Simulation summary

EAM (force field) predicts that W2NiPt [Pmm2] has a minimum optical phonon frequency ω_min at the Γ point (imaginary modes negative) of 27.24 cm⁻¹.
HSE06 gives Na2SrV4O12 [P4/nbm] a computed minimum direct energy gap of 4.484 eV.
PET-OMat-S (machine-learned potential) predicts that Tl3AsS3 [R3m] (+1% biaxial strain in the (11-20) plane) has an atomic volume of 29.6 Å3/atom. In experiments on unstrained Tl3AsS3 (R3m), the volume is 26.41 Å³/atom (diffraction).
PBE predicts that In2GaAl2P5 [Cm] (-1% biaxial strain in the (001) plane) has an atomic volume of 22.6 Å3/atom.
PBE predicts that dimagnesium silicate [P63mc, No. 186] has a formation energy of -2.38 eV per atom. Experimentally, Mg2SiO4 (forsterite, Pnma) has a formation enthalpy of -2174.4 kJ/mol (298 K, assessed for consistency with phase equilibria).
LDA predicts that GaO6Sc3 [R3, No. 146] (uniaxial strain ε = +2.4% along [1-100]) (remark: doubtful) has an electron effective mass of 1.87 mₑ.
PBEsol predicts that monoclinic barium bismuth oxide [C2/m, No. 12] (-1.2% isotropic strain within the (010) plane) has a D(E) averaged from about 0.2 eV below to about 0.2 eV above EF of 0.037 states/eV per atom, a strain-induced change in total energy of 3.577 meV/atom and an average in-plane normal stress (+ tensile, − compressive) of -2.734 GPa.
LDA predicts that rhombohedral nickel subselenide [R32, No. 155] (-1.5% (0001) biaxial strain, out-of-plane dimension fixed) (remark: without LO-TO splitting) has a highest optical phonon frequency at Γ of 310 cm⁻¹.